Simulation summary

| Compound | Space group | System | lab value | Theory | Shear modulus (VRH average) [GPa] | Hill Young's modulus E$_{H}$ [GPa] | Strain energy [meV/atom] | VRH Poisson's ratio | v$_{L}$ (polycrystal) [km/s] | Shear sound speed (polycrystalline) [km/s] |
|---|---|---|---|---|---|---|---|---|---|---|
| zinc-blende GaSb | F-43m | -0.75% biaxial strain in the (110) plane | unstrained GaSb (F-43m): shear modulus = 34.2 GPa (isotropic average of measured elastic constants), Poisson's ratio = 0.248 (isotropic average of measured elastic constants), longitudinal speed of sound = 4.26 km/s (298 K), transverse speed of sound = 2.52 km/s; unstrained GaSb (sphalerite, F-43m): Young's modulus = 76 GPa | PBEsol | 31.37 | 79.06 | 1.269 | 0.260 | 4.138 | 2.357 |